Calculated properties

Calculations on CrI2 in Cmc21 with LDA (remark: doubtful: it relaxed to a cell whose proportions differ from the given one's by over 8%) yield a mean atomic volume of 29.7 Å3/atom. Experiment gives CrI2 (Cmc21) a volume of 33.43 Å³/atom (diffraction).
With PET-OMat-S (machine-learned potential), we obtain for FeAlSi2 in Cmcm a mean atomic volume of 13.1 Å3/atom.
With HSE12s+SOC, we obtain for YRu2Zn3 in P6/mmm a mean atomic volume of 16.6 Å3/atom.
With PET-OMat-S (machine-learned potential), we obtain for VCrFe4Pt18 in I4/mmm (remark: not the ground state) a mean atomic volume of 14.9 Å3/atom.
Calculations on MoAsP in P2/c with PET-MAD-S 1.6 (machine-learned potential) yield a mean atomic volume of 16.0 Å3/atom.
Calculations on TiWMn in I4mm (+2% biaxial strain in the (110) plane) with mBEEF yield a mean atomic volume of 14.1 Å3/atom.
Calculations on Fe5MnSi2 in P-4m2 with PBEsol yield a mean atomic volume of 10.5 Å3/atom.
With PBEsol, we obtain for BaCoO2H in P4/mmm a mean atomic volume of 11.3 Å3/atom.
Calculations on MoS2 in P-6m2 (-1.5% biaxial strain in the (0001) plane) with PET-OMat-S+D3(BJ) (machine-learned potential) yield a mean atomic volume of 17.5 Å3/atom. When unstrained MoS2 (R3m) is measured, the volume is 17.61 Å³/atom (diffraction).
Calculations on Ti5V2 in R-3m with PET-OMat-S (machine-learned potential) yield a mean atomic volume of 16.2 Å3/atom.
With r²SCAN+rVV10, we obtain for Hf3SSe3Te2 in Cm (-0.75% uniaxial strain along [010]) a mean atomic volume of 26.8 Å3/atom.
With r²SCAN+rVV10, we obtain for SnZnHf2O6 in R3 a mean atomic volume of 15.7 Å3/atom.